DFT results

Within r²SCAN+rVV10, Co1 Cs1 Se2 (space group Immm) is found to have a mean atomic volume of 30.5 Å3/atom. Br8 Li6 Rh1 (space group I4/mmm) was studied in r²SCAN, where its mean atomic volume equals 21.7 Å3/atom. F6 Mn1 W1 (space group R3̄) was studied in r²SCAN, where its mean atomic volume equals 14.2 Å3/atom. Within PBE, dicesium cadmium tetrabromide (space group Ama2) is found to have a mean atomic volume of 46.8 Å3/atom. When Cs2CdBr4 (Pnma) is measured, the volume is 40.60 Å³/atom (diffraction). Within PBE, La4 Li1 Rh1 Si4 (space group P2₁/m) is found to have a mean atomic volume of 23.3 Å3/atom. Within r²SCAN, terbium dialuminide (space group P6/mmm) is found to have a mean atomic volume of 21.0 Å3/atom. Within r²SCAN, Lu1 Na2 O4 Tl1 (space group P2/m) is found to have a mean atomic volume of 13.3 Å3/atom. Within r²SCAN, ordered Cs₀.₂₅K₀.₇₅Br (space group P6̄m2) is found to have a mean atomic volume of 49.6 Å3/atom. B2 Ni2 Ta1 W1 (space group P2₁/m) was studied in r²SCAN, where its mean atomic volume equals 10.5 Å3/atom. Within r²SCANh, Be1 Cd3 S4 (space group Pm) is found to have a mean atomic volume of 22.1 Å3/atom. Within r²SCAN, Bi1 Hf6 Ir1 Pb1 (space group P6̄) is found to have a mean atomic volume of 21.8 Å3/atom. Within r²SCAN, P4 Y3 Yb2 (space group R3̄m) is found to have a mean atomic volume of 25.1 Å3/atom.